| Crystal | Space group | Case | Theory | Calculated band gap [eV] | lab value |
|---|---|---|---|---|---|
| YZr2Ni3InBi2 | Imm2 | - | r2SCAN+rVV10 | 0.31 | - |
| Bi2TeSe2 | R3m | - | r²SCAN | 0.85 | Bi2TeSe2 (alloy, R-3m): band gap = 0.25 eV (ARPES at 10-80 K) |
| Sb2S3 | R-3m | - | HSE | 0.78 | Sb2S3 (orthorhombic, Pnma): band gap = 1.7 eV (300 K) |
| AgZn2AlO4 | I-42m | - | HSE | 1.92 | - |
| Al3BS6 | P21 | - | HSE | 3.83 | - |
| BiMg2NaSe | P21/c | - | r2SCAN+rVV10 | 1.61 | - |
| Al2Ir | Fm-3m | - | rev-vdW-DF2 | 0.00 | - |
| Rh2CdS4 | Fd-3m | - | DD-r2SCANH with spin-orbit coupling | 1.68 | - |
| Ga6O3N4 | Imm2 | - | HSE | 3.13 | - |
| LiAs3O8 | Cmmm | - | HSE | 2.35 | - |
| AlSc3B5 | P-62m | - | r2SCAN+rVV10 | 0.00 | - |
| NaPbAt3 | Imm2 | - | HSE | 2.25 | - |
| AlSb3 | P3m1 | - | HSE | 0.30 | - |
| B7O3N5 | R3m | - | DD-RSH-CAM | 5.72 | - |
| ScCo2Cu3O6 | P63/mcm | - | r2SCAN+U | 1.43 | - |
| ZnCdMgAs2 | I41/acd | - | r2SCAN+rVV10 | 0.91 | - |
| SrP | P-62m | - | HSE | 1.14 | - |
| beryllium hydride | Cmce | - | HSE | 4.81 | - |
| CoFeO4H2 | C2/m | - | r2SCAN+rVV10 | 0.62 | - |
| Hf8AgLaCa2Ba4O24 | Pm | - | HSE | 5.47 | - |
| InCu2BS4 | I-4 | - | HSE | 2.46 | - |
| AuGaS2 | Ibam | - | r2SCANh | 1.73 | - |
| W4Al3CoY4O24 | P1 | start: r²SCAN | GW (G0W0 from r2SCAN) | 2.77 | - |
| K4Sr28Pb11Bi28 | P23 | - | HSE | 0.39 | - |